Simulation summary

With transition-state theory on rev-vdW-DF2//r²SCAN+rVV10, we obtain for the reaction Ga (second layer) + Ge (top layer) → Ga (top layer) + Ge (second layer) (direct exchange between the top two layers; the two bonded atoms swap places directly, with no adatom or vacancy to help) on clean Si(001)-2×1 whose outermost atomic layer is Ge (2.36 nm² cell) (remark: not checked against measurements) a log10 of the rate constant in s⁻¹ from an intermediate at 400 °C of 8.1, a log10 of the rate constant in s⁻¹ from an intermediate at 600 °C of 9.3, a log10 of the rate constant in s⁻¹ from an intermediate at 800 °C of 10.1 and a log10 of the rate constant in s⁻¹ from an intermediate at 1000 °C of 10.6. With B2GP-PLYP-D3(BJ)//ωB97X-D3(BJ), we obtain for the gas-phase ion-pair formation e⁻ + P(NMe2) → P⁻ + NMe2⁺ + e⁻ (remark: not checked against measurements; a ground state's spin is unsure; the ion is taken intact, though it has a lower isomer) a thermochemical threshold at 0 K of 10.93 eV. With rev-vdW-DF2 with HSE06 band edges, we obtain for the Sr_Si defect in β-silicon nitride (with the pure elements as reservoirs) (remark: not converged with the cell's size; not checked against measurements) a midgap formation energy of 4.13 eV and a most stable charge state with the Fermi level at midgap of -2 e. With LDA, we obtain for wurtzite AlN with silicon substituted on 12.5% of cation sites and a compensating cation-vacancy concentration of 4.17% of cation sites (stress-free, one quasi-random Al40Si6N48 cell) (remark: the same calculation in HSE06 missed its lab check) a theoretical E_gap (counting any defect levels) of 3.00 eV. Calculations on Sb replacing Si at the (114)[1-10] STGB in C11b MoSi2 (substituting for Si 3.0 Å from the boundary plane, one solute atom per 0.81 nm²) with r2SCAN (remark: not checked against measurements) yield a segregation energy from substitutional solution in the MoSi2 bulk (negative when the solute is bound) of -0.24 eV. Calculations on the aqueous cleavage of the Ti-N bond of Ti(OH)3-NH2 (a cluster model of the oxidised surface of a nitride of Ti) by HO2⁻ (keeping its O-O bond) (3 further explicit waters, etchant at 1 mol/L, a path on which the metal first binds the new group) with ωB97M-V/SMD//B3LYP-D4 (remark: this method missed its lab check; the metal has fewer neighbors than in many solids, so may react far more easily than its film; the metal may hold too few waters; ωB97M-V's barriers on metals are below measured ones) yield a Gibbs free energy barrier at 25 °C (largest rise from the reactants or any preceding minimum) of 44.8 kJ mol⁻¹ and a log10(k_Eyring/s⁻¹) per bond at 25 °C with 1 mol/L etchant of 4.9. With DD-PBE0, we obtain for fluorine substituting for oxygen in amorphous InGaZnO4 (at an O site originally bonded to Ga at 1.86 Å, In at 2.17 Å, Zn at 2.18 Å, Zn at 2.19 Å) (remark: a learned potential made the glass; not checked against measurements; one site in one model) a (1+/1-) thermodynamic transition level below the conduction band edge of -0.19 eV. Calculations on the F_i defect in scandium trialuminide (Al3Sc) (space group Pm-3m, cubic) with r²SCAN + defect scattering theory (remark: not checked against measurements) yield a residual resistivity increase per at.% of defects, dilute limit of 12.9 μΩ cm per at.%. Calculations on an isolated pair of neutral S and Ag atoms (lowest electronic state found, head-on collision, by centre-of-mass energy) with scalar-relativistic ωB97M-V (remark: not checked against measurements) yield a distance of closest approach at 1000 eV of 0.556 Å and a distance of closest approach at 3000 eV of 0.3795 Å. With r2SCAN, we obtain for a Zn atom (bonded to 5 O; 3.70 Å from the defect) at an O vacancy holding one H (charge +1; as H on metal; the missing O was bonded to 1 In and 2 Ga; nearest metals Ga at 1.9 Å, Ga at 1.9 Å, In at 2.7 Å, Zn at 3.4 Å and In at 3.5 Å) in amorphous InGaZnO_x (In/Ga/Zn molar ratio 1/3/2) (remark: such values missed their lab check; a learned potential made the glass) a ⁶⁷Zn quadrupolar coupling constant C_Q of -30.8 MHz and an electric field gradient asymmetry parameter of 0.80. With r²SCAN+rVV10, we obtain for a single Cu adatom at a close-packed step on Cu(100) with Ta in every other edge site (remark: this method missed its lab check on metal adatoms; the slab's magnetism may be an artefact; the added element's arrangement is assumed) an atomic adsorption energy at the ascending step edge, relative to the free atom (negative if bound) of -3.996 eV. Calculations on the exchange equilibrium [Ge(OH)6]^2- + H2O2 <=> [Ge(HO2)(OH)5]^2- + H2O in aqueous medium (ligand, in any protonation state: peroxide) with ωB97M-V/SMD//B3LYP-D4 with 12 explicit outer waters (remark: not checked against measurements, and ωB97M-V/SMD's mean absolute error on binding constants is 1.8 log units) yield a log K value for the reaction at 25 °C of 3.3 and a ΔrG⦵(25 °C) of -18.8 kJ mol⁻¹. With B2GP-PLYP-D3(BJ)//ωB97X-D3(BJ), we obtain for the gas-phase ion-pair formation e⁻ + HfEtCl2 → HfEtCl⁺ (rearranged) + Cl⁻ + e⁻ (remark: not checked against measurements) a thermochemical threshold at 0 K of 8.28 eV. With ωB97M-V/SMD//B3LYP-D4 with no outer waters, we obtain for the [CrCl4(OH)(H2O)]²⁻ anion in water (octahedral, quartet) an IAO charge on Cr of 1.28 e, an average IAO charge per Cl ligand of -0.69 e, an IAO fragment charge of coordinated H2O of 0.11 e, an IAO partial charge of the OH ligand of -0.63 e, a q_IAO(most positive H) of 0.419 e and an electron spin population at the chromium centre of 2.97. With r²SCAN + a Boltzmann size-effect model, we obtain for MnP-type nickel monosilicide (space group Pnma, orthorhombic) ((111) top surface, current along [1-10], single crystal with fully diffuse surfaces) (remark: not checked against measurements; its bulk resistivity comes from a calculation that missed its lab check) a thin-film resistivity at 295 K and 5 nm thickness of 20.8 μΩ cm, a thin-film resistivity at 295 K and 10 nm thickness of 14.7 μΩ cm and a thin-film resistivity at 295 K and 20 nm thickness of 11.6 μΩ cm. With r2SCAN, we obtain for LaAuCd (space group P-62m) a lattice constant a of 7.956 Å and a lattice parameter c of 4.141 Å. Measurements on it find a = 7.862, c = 4.159 Å (diffraction). Calculations on the gas-phase ion-pair formation e⁻ + Sn(iPr)(NMe2)3 → Sn(iPr)(NMe2)2⁺ + NMe2⁻ + e⁻ with r²SCAN-D4//ωB97X-D3(BJ) (remark: not checked against measurements) yield a thermochemical threshold at 0 K of 7.76 eV. With scalar-relativistic PBE0, we obtain for an isolated Na⁰–Hg⁰ atom pair (lowest electronic state found, head-on collision, by centre-of-mass energy) (remark: not checked against measurements) a distance of closest approach at 1000 eV of 0.548 Å and a distance of closest approach at 3000 eV of 0.3763 Å. Calculations on Cl atom adsorbed on the Al/Co-terminated (110) surface of CoAl with optB88-vdW//rev-vdW-DF2 (remark: the same calculation in rev-vdW-DF2 missed its lab check on binding energies) yield an adsorption free energy in the harmonic approximation at 200 °C and 10 Pa of -2.74 eV, an adsorption free energy in the harmonic approximation at 300 °C and 10 Pa of -2.53 eV and an adsorption free energy in the harmonic approximation at 400 °C and 10 Pa of -2.32 eV. Calculations on the gas-phase reaction ZrCl4(PMe3) → ZrCl4 + PMe3 with PBE0-D3(BJ) yield a Zr-P bond distance to the departing ligand in the reactant complex of 2.791 Å, a total Mayer-Wiberg bond order to the leaving ligand of 0.42, a k_rel (relaxed force constant) of the bond undergoing dissociation of 83 N/m, a Bader charge of the leaving ligand in the reactant of 0.15 e and a bond snapping energy (electronic, unrelaxed fragments) of 146 kJ mol⁻¹. With harmonic transition-state theory on r²SCAN+rVV10//rev-vdW-DF2, we obtain for the step in which adsorbed CHCHCCHO and adsorbed O react to give adsorbed CHCHCCO and adsorbed OH on Ir(111) (remark: the same calculation in rev-vdW-DF2 missed its lab check on barriers) a 200 °C forward rate constant per site at unit coverages, log10(k/s⁻¹) of -7.3, a 300 °C forward rate constant per site at unit coverages, log10(k/s⁻¹) of -3.7, a 400 °C forward rate constant per site at unit coverages, log10(k/s⁻¹) of -1.2 and a log10 of the reverse reaction rate per site in s⁻¹ at unit coverages and 300 °C of -2.2. With LC-ωPBE-D3(BJ)/SMD//B3LYP-D4, we obtain for hydrolysis of the Ti–O bond in the TiO2 cluster model Ti(OH)3-OTi(OH)3 by H2O in aqueous solution (3 further explicit waters, in pure water, hydrolysis) (remark: this method missed its lab check; includes the metal's uptake of water; the metal may hold too few waters; forms with a further bridge, which can be much lower, were left out) a G_rel of the reactant complex (RC) at 25 °C, with the infinitely separated reactants set to zero of 5.9 kJ mol⁻¹, a Gibbs energy of activation Δ‡G from separated reactants (titanium–oxygen bond cleavage, T = 25 °C) of 46.4 kJ mol⁻¹ and a Gibbs free energy change from the separated reactants to the product complex at 25 °C of 33.3 kJ mol⁻¹. Calculations on an O atom (bonded to 2 In and 1 Zn at 1.86 to 2.09 Å) in amorphous InGaZnO_x (In/Ga/Zn molar ratio 2/1/2) (defect-free, quenched sample 1) with r2SCAN (remark: such values missed their lab check; a learned potential made the glass) yield a ¹⁷O quadrupole coupling C_Q (eQV_zz/h) of 4.25 MHz and an electric field gradient asymmetry parameter of 0.55. With LAK on r²SCAN geometries, we obtain for an H atom (of a hydroxyl; nearest O at 0.993 and 1.67 Å; its O has Zn at 2.02 Å (which has 4 O), In at 2.19 Å (6 O)) at interstitial H (charge -1; as a hydroxyl; nearest metals Zn at 2.5 Å, Zn at 2.5 Å, Zn at 2.6 Å, In at 2.6 Å and In at 2.6 Å) in amorphous InZnO_x (In/Zn = 1/1) (remark: such values missed their lab check, which had only other elements; a learned potential made the glass; metals trap two of the electrons, and in HSE06 such forms are almost never as stable as charge +1) a C_Q (e²qQ/h) of ²H of 0.203 MHz and an electric field gradient asymmetry parameter of 0.03.